Calculated properties

[LDA] D022 NbAl3: cell volume per atom = 15 Å3/atom
[PET-OMAD-S (machine-learned potential)] rock-salt SrO (Fm-3m), +1.5% biaxial strain in the (001) plane: cell volume per atom = 17 Å3/atom [measured: unstrained SrO (Fm-3m): volume = 17.19 Å³/atom (298 K, diffraction)]
[PBEsol on HSE06 bands + spin-orbit coupling] sphalerite-type CdSe: orientation-averaged electron mobility at room temperature = 750.1 cm2/V·s, hole mobility μh at room temperature (averaged over directions) = 49.81 cm2/V·s [measured: electron mobility = 500 cm²/(V s) (β, single crystal, 300 K, largest measured, nearly pure), hole mobility = 10 cm²/(V s) (zincblende, intrinsic)]
[PBEsol] Hf2Ge (I4/mcm, #140), -0.75% biaxial strain in the (001) plane: cell volume per atom = 19 Å3/atom
[r2SCAN] WCo2Al (P4/mmm, #123): cell volume per atom = 12 Å3/atom
[r2SCAN] tetragonal YC2 (I4/mmm), at 12 GPa: lattice constant a = 3.551 Å, c-axis length = 6.073 Å, ρ = 4.896 g/cm^3, average nearest-neighbor distance ⟨dNN⟩ = 1.656 Å, shortest Y nearest-neighbour distance = 2.393 Å, maximum distance from Y to its first-shell neighbors = 2.593 Å [measured: YC2 (CaC2 type, I4/mmm) at ambient pressure: density = 4.528 g/cm³; YC2 (tetragonal, CaC2 type, I4/mmm) at ambient pressure: a = 3.66, c = 6.169 Å]
[PET-OMAD-S (machine-learned potential)] YLu2B6 (R-3m, #166): isotropic aggregate VS = 4.263 km/s, Debye temperature (elastic) = 627.4 K
[PBEsol] KMgCl3 (Pm-3m): modulus of rigidity (Hill average) = 20.17 GPa, polycrystalline Young's modulus (Hill) = 50.78 GPa, elastic stiffness coefficient c11 = 66.62 GPa, elastic stiffness coefficient c12 = 19.35 GPa, elastic stiffness coefficient c44 = 18.13 GPa
[PET-OMat-S (machine-learned potential)] ordered PdGe0.5Si0.5 (P4/mmm, #123): formation energy per atom = -0.3 eV per atom
[r2SCAN] antifluorite Rb2Se (Fm-3m), +2.4% biaxial strain in the (001) plane: strain energy per atom = 4.170 meV/atom, direction-averaged in-plane stress σip (positive for tension) = 0.645 GPa
[r2SCAN] NbVSi (P3m1, #156): mean density of states in a window of roughly ±0.2 eV centred on EF = 0.526 states/eV per atom, avg. Fermi velocity vF = 4.819 10⁵ m/s, direction-averaged Drude plasma frequency = 5.029 eV, unscreened plasma energy in the basal plane = 5.275 eV, intraband plasma frequency ωp (E ∥ c) = 4.497 eV, ρ0λ averaged over transport directions = 11.44 10⁻¹⁶ Ω m²
[PBEsol] NaHF2 (R-3m, #166), at 2 GPa: elastic stiffness coefficient c33 = 119.2 GPa, elastic stiffness coefficient c44 = 2.24 GPa, Poisson's ratio (Voigt–Reuss–Hill average) = 0.417